crystal, symmetry, case, experimental value, theory, remark, result
cubic zirconium monocarbide, -, -, -, revPBE, -, density of states at the Fermi level 0.148 states/eV per atom
Al5Cu3Mn3Zn, P4mm, uniaxial strain ε = -0.8% along [100], -, GGA-PBEsol, -, "density of states within about 0.4 eV of the Fermi level 0.440 states/eV per atom; spin polarisation near the Fermi level -19.27 %; largest spin moment on one atom 2.312 μB; energy relative to the unstrained cell 0.417 meV/atom; uniaxial stress, positive in tension -1.165 GPa"
SrMgS2, R-3m, -, -, r2SCAN+D3(BJ), doubtful: it includes the strain energy of another functional's geometry, formation energy -2.1 eV/atom
CoRhRu, Imm2, -, -, GGA-PBE, -, net magnetic moment 0.3 μB/atom
ZrO2 (zirconium oxide), Pnma, -, ZrO2 (phase not stated): density 5.75 g/cm³ (293 K), GGA-PBEsol, -, density 3.253 g/cm³; mean distance to the nearest neighbour 1.992 Å; lattice constant a 6.490 Å; lattice constant b 4.005 Å; lattice constant c 9.678 Å; mean distance from the Zr site to its 5 nearest neighbours 2.036 Å
SSeSn2, R-3m, -, -, PET-OMAD-S (machine-learned potential), -, formation energy -0.5 eV/atom
chalcopyrite zinc silicon arsenide, I-42d, under biaxial strain of -3% in the (100) plane, -, GGA-PBEsol, -, lowest optical phonon at the zone centre (negative if imaginary) 65.18 cm⁻¹
Cd3STe2, Cm, at 0.5 GPa, -, GLLB-SC, -, calculated band gap 0.9 eV
Mg2AsBr, R3m, at 2 GPa, -, GGA-PBE, -, lowest optical phonon at the zone centre (negative if imaginary) 47.40 cm⁻¹
2H graphite (carbon), -, under biaxial strain of -1% in the (0001) plane, "unstrained C (graphite, P63/mmc): highest zone-centre phonon 1588 cm⁻¹ (E1u infrared-active mode, infrared spectroscopy)", optB88-vdW, without LO-TO splitting, highest zone-center phonon frequency 1637 cm-1
PtNiAlAs, Pmn21, -0.75% biaxial strain in the (001) plane, -, GGA-PBE, -, volume 15 Å³/atom
Al2WMo, C2/m, +2% biaxial strain in the (001) plane, -, rev-vdW-DF2, -, density of states within about 0.2 eV of the Fermi level 0.519 states/eV per atom; mean Fermi velocity 6.179 10⁵ m/s
Ti3GeO8, P2/m, -, -, HSE06, -, calculated smallest direct gap 3.142 eV
HfSnSi2O8, P2, -, -, GGA-PBEsol, doubtful, hole mass (harmonic mean over directions) 2.468 m_e
Pt2S3Tl, P-3m1, under biaxial strain of -0.75% in the (0001) plane, -, SevenNet-l3i5 (machine-learned potential), -, "energy relative to the unstrained cell 0.769 meV/atom; mean in-plane stress, positive in tension -0.710 GPa"
Sb2S3 (antimony(III) sulfide), Pnma, uniaxial strain ε = +1.5% along [010], -, r2SCAN+D3(BJ), -, "energy relative to the unstrained cell 1.411 meV/atom; uniaxial stress, positive in tension 1.206 GPa"
InN6Sc4Y, C2/m, -, -, MACE-MPA-0+D3(BJ) (machine-learned potential), -, formation energy -1.7 eV/atom
AuReZn2, P4/mmm, -, -, PET-OMat-S (machine-learned potential), -, shear modulus (Hill average) 30.55 GPa; Young's modulus (Hill average) 85.89 GPa; elastic constant C11 234.8 GPa; elastic constant C12 138.6 GPa; elastic constant C13 113.2 GPa; elastic constant C33 187.0 GPa
CoNi2PtSi4, Pm, under biaxial strain of -2% in the (001) plane, -, GFN1-xTB (tight binding), doubtful: it relaxed to a cell whose proportions differ from the given one's by over 8%, volume 14 Å³/atom
GeSn, P63mc, at p = 0.5 GPa, -, GGA-PBEsol, -, lattice constant a 4.293 Å; lattice constant c 7.063 Å; density 5.638 g/cm³; mean distance to the nearest neighbour 2.632 Å; shortest distance from Sn to its first shell of neighbours 2.632 Å; longest distance from Sn to its first shell of neighbours 2.645 Å
ZrSi2 (zirconium disilicide), Fddd, -, ZrSi2 (Cmcm): volume 16.71 Å³/atom (diffraction), GGA-PBE, -, volume 17 Å³/atom
Tl4Ga4S3Se5, P3m1, -2% biaxial strain in the (0001) plane, -, PBE0, -, calculated smallest direct gap 1.671 eV
CuF5RbV, Imma, -, -, PBE+U, -, volume 16 Å³/atom
Ba2SnPbO6, P4/mmm, -, -, GGA-PBE, -, volume 16 Å³/atom